Compound & Space group & Case & experimental value & Functional & Result \\
\hline
RbLaO2 & R-3m & - & volume = 19.82 Å³/atom (diffraction) & PET-OMAD-S (machine-learned potential) & volume 19 Å³ per atom \\
cubic ordered In$_{0.25}$Ga$_{0.75}$P & P$\bar{4}$3m, cubic & fixed InGa$_{3}$As$_{4}$ cell & - & PBEsol0 & calculated smallest direct gap 2.061 eV \\
Al3B2As5 & R3m & -2.4% biaxial strain in the (10-10) plane & - & r2SCANh & calculated smallest direct gap 1.094 eV; energy relative to the unstrained cell 15.12 meV/atom; mean in-plane stress, positive in tension -5.441 GPa \\
orthorhombic ordered Mg$_{0.5}$Zn$_{0.5}$O & Pmc2$_{1}$, orthorhombic & - & Mg0.5Zn0.5O (alloy, P63mc): band gap = 4.5 eV (film) & evGW0@r2SCAN & calculated smallest direct gap 4.641 eV \\
tetragonal Ti$_{4}$IrCu$_{3}$ & P4mm, tetragonal & - & - & LDA & energy of formation -0.3 eV per atom \\
Ag2CdSnS4 & I-42m & - & - & PBEsol+D3(BJ) & calculated smallest direct gap 0.159 eV \\
rhombohedral BaSrBiAsO$_{6}$ & R3, rhombohedral & - & - & HSE06 & density 7.179 g/cm³; mean distance to the nearest neighbour 2.058 Å; lattice constant a 5.862 Å; lattice constant c 14.10 Å; mean distance from the As site to its 6 nearest neighbours 1.854 Å \\
SrPbSe2 & R-3m & on the lattice of CaPbSe2 & - & r2SCAN & calculated band gap 1.9 eV \\